Calculated properties

* skutterudite Ir$_2$Sn$_3$Se$_3$: r2SCAN+rVV10 volume 22.7 Å³/atom
* ZnMgSeS in P3m1: r2SCAN volume 22.8 Å³/atom
* Pd3Cu2Au4Sn in Cmmm: r2SCAN+rVV10 volume 15.6 Å³/atom
* Ba2HfOsO6 in Fm-3m: PBEsol volume 13.5 Å³/atom
* TaInSe$_2$ in P-6m2: r2SCAN+rVV10 volume 23.4 Å³/atom
* GaCoLa in P4/nmm: r2SCAN volume 21.7 Å³/atom
* Sn$_2$Zn$_9$Ni$_{12}$Ge in P-3m1: r2SCAN volume 12.3 Å³/atom
* LaNbO4 in I41/amd: r2SCAN+rVV10 volume 16.4 Å³/atom [measured: LaNbO4 (C2/c): volume 13.85 Å³/atom (diffraction)]
* potassium thorium phosphate in C2/c: r2SCAN volume 13.5 Å³/atom [measured: volume 13.34 Å³/atom (diffraction)]
* BaRu2Si in Cmcm: r2SCAN+rVV10 volume 20.1 Å³/atom
* mercury titanate in R-3c: r2SCAN volume 11.4 Å³/atom
* iron monoboride in I4$_1$/amd: r2SCAN volume 8.1 Å³/atom [measured: FeB (Pnma): volume 8.23 Å³/atom (300 K, diffraction)]
* Mo$_3$NaTe$_3$ in P6$_3$/m: r2SCAN+rVV10 volume 24.4 Å³/atom
* NbScGe$_2$ in Pmn2$_1$: r2SCAN+rVV10 volume 17.4 Å³/atom
* Zn$_2$La$_2$O$_5$ in Pnma: r2SCAN+U volume 13.9 Å³/atom
* TaAcO$_4$ in P2/c: r2SCAN+rVV10 volume 14.6 Å³/atom
* PtMgSi in Pnma: r2SCAN volume 16.0 Å³/atom
* ZrGa$_6$ZnCu$_{16}$B$_8$S$_{32}$ in P1: r2SCANh volume 16.4 Å³/atom
* PbZn6Pd7F42 in P1: r2SCAN0 volume 12.4 Å³/atom
* CdLi$_4$Te$_3$ in C222$_1$: r2SCAN+rVV10 volume 25.9 Å³/atom
* Ga$_4$ZnAs$_4$S in R3m: HSE06 volume 22.5 Å³/atom
* TaSbO$_5$ in C2: HSE06 volume 11.8 Å³/atom
* KWO3 in Pn-3: r2SCAN+rVV10 volume 14.0 Å³/atom
* orthorhombic perovskite lanthanum scandate: HSE06 volume 13.2 Å³/atom [measured: volume 13.31 Å³/atom (diffraction)]
* Zr2Tl2N in P-3m1: r2SCAN volume 19.3 Å³/atom
* Bi$_3$AuNi in P6$_3$mc: r2SCAN+rVV10 volume 24.4 Å³/atom
* Si$_2$As$_2$H$_7$ in P-1: r2SCAN volume 16.2 Å³/atom
* W3TeS5 in Pm: r2SCAN+rVV10 volume 19.7 Å³/atom
* In$_3$Pd$_9$Mn$_4$ in I4/mmm: r2SCAN volume 15.8 Å³/atom
* MoCa$_3$O$_6$ in R-3: r2SCAN+rVV10 volume 13.7 Å³/atom
* TaTiN in P2$_1$/m: r2SCAN volume 12.8 Å³/atom
* FeCa$_3$LiO$_6$ in R-3c: r2SCAN volume 11.2 Å³/atom